Calculated properties

hybrid DFT (HSE06) run on RbPSe3 (Immm), on the lattice of RbPS3 finished: theoretical direct gap E_g,dir = 1.240 eV
SCAN0 run on GaAl₃Sb₄ (R3m) finished: theoretical direct gap E_g,dir = 1.891 eV
HSE12 run on CsVCl₆ (F-43m) finished: theoretical direct gap E_g,dir = 2.574 eV
hybrid DFT (HSE06) run on SiSb₂Te₄ (R-3m) finished: theoretical direct gap E_g,dir = 0.462 eV
mBJ run on InAl₃P₄ (Amm2) finished: theoretical direct gap E_g,dir = 2.193 eV
DFT (r2SCAN) run on ZnPb3Te4 (R3m) finished: theoretical direct gap E_g,dir = 1.325 eV
DFT (r2SCAN) run on CdSnZn₂Te₄ (I-4) finished: theoretical direct gap E_g,dir = 1.527 eV
mTASK run on h-BN (P63/mmc) finished: theoretical direct gap E_g,dir = 6.744 eV; vs measured: BN (hexagonal (h-BN), P63/mmc): smallest direct gap = 6.45 eV (film, doped, 300 K, photocurrent excitation spectroscopy)
DFT (PBEsol) run on RbYIn₂Br₆ (R3), lattice fixed to that of RbYIn₂Cl₆ finished: theoretical direct gap E_g,dir = 2.588 eV
HSE06+D3 run on LaF₂Cl (R-3m) finished: theoretical direct gap E_g,dir = 7.334 eV
DFT (r2SCAN) run on CsIF6 (R-3), +1% biaxial strain in the (10-10) plane finished: theoretical direct gap E_g,dir = 4.409 eV
hybrid DFT (HSE06) run on Mg₆Se₂TeS₃ (P1) finished: theoretical direct gap E_g,dir = 3.492 eV
hybrid DFT (HSE06) run on MgZnO₂ (R-3m), uniaxial strain ∥ [0001]: +1.6%, transverse dimensions constant finished: theoretical direct gap E_g,dir = 3.915 eV; vs measured: MgZnO2 (alloy, P63mc): band gap = 4.5 eV (film)
PBE0 run on VOsSb (F-43m) finished: theoretical direct gap E_g,dir = 2.573 eV
GFN1-xTB (tight binding) run on Ge₃Si (R3m), biaxial ε_∥ = -1%, (0001) plane (remark: doubtful: the gap is so narrow that the bands may be crossed or inverted) finished: theoretical direct gap E_g,dir = 0.596 eV
TASK run on Ga₂AlPSb₂ (Imm2) finished: theoretical direct gap E_g,dir = 1.762 eV